First-principles data

* Rb3CrTe4 (I-43m, cubic), -0.5% biaxial strain in the (001) plane: DFT-r2SCAN net spin moment 0.12 μ_B/atom
* Fe7InN2 (Fm-3m, cubic), +1.5% biaxial strain in the (001) plane: DFT-HSE06 (remark: doubtful) net spin moment 1.86 μ_B/atom
* Zr2OsCo (R-3m): DFT-HSE06 (remark: not the ground state) net spin moment 0.00 μ_B/atom
* Co4PtPd2Ni3 (P4mm, tetragonal), at 20 GPa: AM05 net spin moment 0.96 μ_B/atom
* TaCr4Al3 (P4/mmm, tetragonal): rVV10 net spin moment 1.04 μ_B/atom
* Mn2W5 (C2/m, monoclinic): DFT-PBEsol net spin moment 0.26 μ_B/atom
* AuFeIBr3 (P1): HSE06+D3 net spin moment 0.00 μ_B/atom
* BaCrS2 (P4/nmm, tetragonal), +3% biaxial strain in the (001) plane: TM net spin moment 1.00 μ_B/atom
* UPSe (P4/nmm): PBEsol+SOC (remark: doubtful) net spin moment 0.51 μ_B/atom [experiment: UPSe (I4/mmm): saturation moment per atom 0.3433 μB (5 K, spontaneous moment from easy-axis magnetisation)]
* Zn2V3MnO8 (R-3m, rhombohedral), +1.5% biaxial strain in the (0001) plane: DFT-HSE06 net spin moment 0.71 μ_B/atom
* Co3AuN (P-4m2, tetragonal): DFT-r2SCAN (remark: not the ground state) net spin moment 0.00 μ_B/atom
* Co3Pt4Cu5 (P3m1, trigonal), -0.75% uniaxial strain along [11-20]: DFT-HSE06 net spin moment 0.56 μ_B/atom
* Cs2CrClBr5 (I4mm, tetragonal), -1.2% biaxial strain in the (001) plane: SOGGA net spin moment 0.23 μ_B/atom
* Ti3VO8 (C222, orthorhombic): DFT-r2SCAN net spin moment 0.08 μ_B/atom
* Co4PdCu (P-6), on the lattice of Co4NiCu: HSEsol net spin moment 1.34 μ_B/atom
* KCdCrBr6 (P312, trigonal), -1% biaxial strain in the (0001) plane: SCAN net spin moment 0.33 μ_B/atom